## monoclinic S₂Se₄Zr₃ (C2/m), nanosheet, 2-layer
r2SCAN+D3(BJ) results
cleavage energy: 0.36 J/m²

## Ga2TeSe (P63mc)
evGW0@r2SCAN results
calculated band gap: 1.62 eV
experiment: GaTe0.5Se0.5 (alloy, monoclinic, C2/m): band gap 1.8 eV (nanostructure, photoluminescence)

## monoclinic AgCo₄Ti₃ (C2/m)
PET-OMat-S (machine-learned potential) results
volume: 13.2 Å³ per atom

## cubic perovskite F₃KV, neutral missing F atom (Va_{F}), 40 atoms per supercell, pure elements as reference
DFT-HSE06 results
remark: not the ground state; doubtful: it includes the strain energy of another functional's geometry
formation energy: 6.21 eV

## HP-clinoenstatite MgO₃Si, Bi-for-Si substitution (Bi_{Si}), on 1 of 8 sublattice sites
SOGGA results
net spin moment of the cell: 1 μB
largest spin moment on one atom: 0.202 μB

## trigonal ordered Mg₀.₂₅Zn₀.₇₅Se₀.₇₅Te₀.₂₅ (P3m1), (112̄0)-oriented surface, film thickness 8.2 Å
DFT-r2SCAN results
electron affinity: 3.35 eV

## tetragonal ordered In₀.₅Ga₀.₂₅Al₀.₂₅As (I4̄2m), neutral In self-interstitial (Inᵢ), 40 atoms per supercell, pure elements as reference
PBEsol+D3(BJ) results
remark: doubtful: it includes the strain energy of another functional's geometry
formation energy: 1.73 eV

## CrB-type GeSr, Ba-for-Sr substitution (Ba_{Sr}), on 1 of 16 sublattice sites
DFT-r2SCAN results
substitution energy: 0.11 eV

## orthorhombic BiInSe₃ (Pnma)
GAM results
calculated band gap: 1.32 eV
experiment: BiInSe3 (alloy, R-3m): band gap 0.85 eV (film, optical)

## cubic GePtSr (P2₁3), (001)-oriented surface, film thickness 6.6 Å
DFT-r2SCAN results
calculated band gap: 0.00 eV

## Sr2CoPtO6 (I4/m), (100) surface, 5.2 Å film
DFT (LDA) results
density of states within about 0.2 eV of the Fermi level: 0.719 states/eV per atom
spin polarisation near the Fermi level: -3.54 %
largest spin moment on one atom: 1.685 μB

## NbRh (P4/mmm), (101) surface, 4.6 Å film
WC results
remark: doubtful: the cells may differ in a second way, such as a distortion that only some of them made, so their differences needn't come from the stated change
density of states within about 0.2 eV of the Fermi level: 1.284 states/eV per atom

## hexagonal GaHf₂Mn₃ (P6₃/mmc), Al-for-Ga substitution (Al_{Ga}), on 1 of 6 sublattice sites
DFT-r2SCAN results
substitution energy: 0.05 eV

## tetragonal ordered Nb₂.₅Ta₀.₅Ge₂ (P4/m)
MS-PBEl results
remark: doubtful: the average over energy may be far from the value at the Fermi level itself, and can even change the other way
density of states within about 0.4 eV of the Fermi level: 0.546 states/eV per atom

## tetragonal AlLa₂Ni₄P₃ (P4̄m2), Ga-for-Al substitution (Ga_{Al}), on 1 of 4 sublattice sites
DFT-r2SCAN results
density of states within about 0.4 eV of the Fermi level: 0.541 states/eV per atom

## rhombohedral Br₄RaSr (R3̄m), neutral missing Sr atom (v_{Sr}), 24 atoms per supercell, pure elements as reference
DFT-PBEsol results
formation energy: 8.59 eV

## ferroelectric LiNbO3 (R3c), Pt substituting for Nb, 1 in 8
DFT (LDA) results
net spin moment of the cell: 1 μB
largest spin moment on one atom: 0.352 μB

## monoclinic In₃Pt₂Y₂ (C2/m), (001)-oriented surface, film thickness 6.8 Å
r2SCAN+SOC results
work function: 4.13 eV

## SrHfO3 (Pnma), Mn substituting for Hf, 1 in 8
DFT-r2SCAN results
remark: doubtful
substitution energy: 5.56 eV

## monoclinic ordered Mg₀.₅Cd₀.₅S₀.₅Se₀.₅ (Cm), Cu-for-Mg substitution (Cu_{Mg}) (next to 1 S and 3 Se), on 1 of 8 sublattice sites
BEEF-vdW results
remark: doubtful: it includes the strain energy of another functional's geometry
substitution energy: 2.95 eV

## Zr2VN3 (Immm), (010) surface, 4.5 Å film
DFT-PBEsol results
work function: 2.74 eV

## D024 Pd₃Ti, Pb-for-Ti substitution (Pb_{Ti}) (site 2 of 2), on 1 of 12 sublattice sites
DFT-r2SCAN results
lattice constant a: 5.530 Å
lattice constant c: 9.021 Å
mean distance from the doped site to its 12 nearest neighbours: 2.842 Å
change in volume per atom: 1.182 %

## hexagonal Al₃Hf₂Ti (P6₃/mmc), (101̄0)-oriented surface, film thickness 13.9 Å
DFT-r2SCAN results
density of states within about 0.2 eV of the Fermi level: 0.901 states/eV per atom

## orthorhombic AuRbS₂ (Cmcm), (100)-oriented surface, film thickness 8.5 Å
DFT-PBEsol results
electron affinity: 3.99 eV

## monoclinic Ni₂Sc₂Si (C2/c), (010)-oriented surface, film thickness 10.0 Å
DFT-r2SCAN results
density of states within about 0.2 eV of the Fermi level: 0.679 states/eV per atom

## orthorhombic AsCoS (Pmn2₁), (010)-oriented surface, film thickness 18.1 Å
DFT-r2SCAN results
density of states within about 0.2 eV of the Fermi level: 0.137 states/eV per atom

## BaScCuSe3 (Cmcm), I substituting for Se (4-fold site), 1 in 18
DFT-r2SCAN results
lattice constant a: 4.069 Å
lattice constant b: 14.06 Å
lattice constant c: 10.35 Å
mean distance from the doped site to its 4 nearest neighbours: 2.873 Å
change in volume per atom: 2.102 %

## AsP, Ge-for-As substitution (Ge_{As}) in a sheet, 25% Ge-doped
r2SCAN+D3(BJ)-ATM results
remark: doubtful
net spin moment of the cell: 0.440 μB
largest spin moment on one atom: 0.098 μB

## cubic NiRuY₂ (Fm3̄m)
DFT-HSE06 results
remark: doubtful: it includes the strain energy of another functional's geometry
formation energy: -0.43 eV per atom

## rhombohedral Ba₃NiO₄ (R3̄c), As-for-O substitution (As_{O}) (next to 1 Ni), on 1 of 16 sublattice sites
DFT-HSE06 results
calculated widest gap near the Fermi level: 1.337 eV
calculated gap between filled and empty levels: 1.337 eV
net spin moment of the cell: 7 μB
largest spin moment on one atom: 1.539 μB

## antiperovskite Ba₃OSn, S-for-Sn substitution (S_{Sn}), on 1 of 7 sublattice sites
PET-OMat-S (machine-learned potential) results
substitution energy: -0.70 eV

## orthorhombic FeIrNbNi (Pmmm), Pt-for-Ni substitution (Pt_{Ni}), on 1 of 8 sublattice sites
r2SCAN+rVV10 results
density of states within about 0.4 eV of the Fermi level: 0.473 states/eV per atom
spin polarisation near the Fermi level: -40.89 %
net spin moment of the cell: 14.79 μB
largest spin moment on one atom: 2.565 μB